Computed values

BaWN₃ in C2/m by HSE06 → calculated bandgap energy 2.1 eV
WPd4, (001) film, about 8 Å thick, with Pt for the outermost Pd by PBEsol → density of states within about 0.2 eV of the Fermi energy 0.844 states/eV per atom
VPO₅, neutral vanadium-site vacancy (v_V) in a sheet, supercell of 28 atoms by HSE12s (remark: doubtful) → electron affinity (EA) 7.1 eV
Sc2PAs in P4/mmm, Sn substituting for As, 1 in 8 by r2SCAN → ΔE_sub 3.0 eV
gamma′-TaCo₃ by PBEsol → density of states within about 0.4 eV of the Fermi energy 1.090 states/eV per atom
tetragonal SrHfO3 in I4/mcm, Zr substituting for Sr, 1 in 8 by LDA (remark: doubtful: the moment doesn't fit the electron count, so bands are partly filled on this k-mesh) → total magnetic moment per cell 1.876 μ_B, maximum atom-resolved spin moment 1.181 μ_B
NaTi₅Se₈ in C2/m, neutral Se-site vacancy (VSe) (site 3 of 4), supercell of 28 atoms by r2SCAN+SOC → density of states within about 0.4 eV of the Fermi energy 0.734 states/eV per atom
NiB in Cmcm, B-site F (FB), 1-in-12 replacement by HSE06 → ΔE_sub 1.3 eV
VMo₄GeSi₂(101) in I4/mcm, 8.6-Å-thick slab by PET-OMat-S (machine-learned potential) → surface formation energy 2.0 J m-2
BaH₂TeO₂F₄(100) in Pmn2₁, 8.2-Å-thick slab by r2SCAN+D3(BJ)-ATM → electron affinity (EA) 1.8 eV
Y₄SiPTe₂ in P2/m, Si-site Sn (SnSi), 1-in-4 replacement by SevenNet-l3i5 (machine-learned potential) → ΔE_sub 0.3 eV
CaAuAl(10-10) in P-62m, 18.5-Å-thick slab by PBEsol → calculated bandgap energy 0.0 eV
Sc₆MnAs₂(10-10) in P-62m, 18.7-Å-thick slab by TASK → work function φ 2.5 eV
HfPt₈ in I4/mmm by r2SCAN → a-axis length 8.431 Å, cell parameter along the c axis 3.962 Å, mass per unit volume 20.51 g/cm³, average distance from each atom to its closest neighbor 2.785 Å, separation of the closest pair of atoms 2.774 Å [experiment: a = 8.4, c = 3.955 Å (polycrystal, X-ray diffraction at room temperature)]
Fe₄Pt₅Ni₄(101) in I4/m, 3.4-Å-thick slab by PBEsol → work function φ 4.7 eV
Ru₉Zn₇Sb₈ in Fm-3m by mBEEF (remark: doubtful: it includes the strain energy of another functional's geometry) → enthalpy of formation -0.3 eV atom⁻¹